Calculated properties

LuBi2InO6 (R3) / r²SCAN+U / volume: 14.9 A^3/atom
Cr2O12Sr3W2 (#160) / r2SCAN / volume: 12.3 A^3/atom
Co2Cs5O8 (#71) / r²SCAN+U / volume: 25.6 A^3/atom
AsGa4Hf4Lu (#59) / r2SCAN / volume: 19.3 A^3/atom
CoPd2Te4 (#12) / r2SCAN / volume: 22.4 A^3/atom
P2TiW (#187) / PBE / volume: 14.9 A^3/atom
AuMg3 (#59) / r2SCAN / volume: 18.9 A^3/atom; vs expt.: AuMg3 (P-3c1): volume 19.96 Å³/atom (diffraction)
F6FeKZn (#74) / r²SCAN+U / volume: 15.4 A^3/atom
NbPt2ScSn2 (#122) / r2SCAN / volume: 20.8 A^3/atom
AlB3O6 (#2) / r²SCAN+rVV10 / volume: 9.1 A^3/atom
Li6BaNiO6 (R-3m) / PBE / volume: 9.7 A^3/atom
Y5NiGaPb (Fmmm) / r2SCAN / volume: 26.1 A^3/atom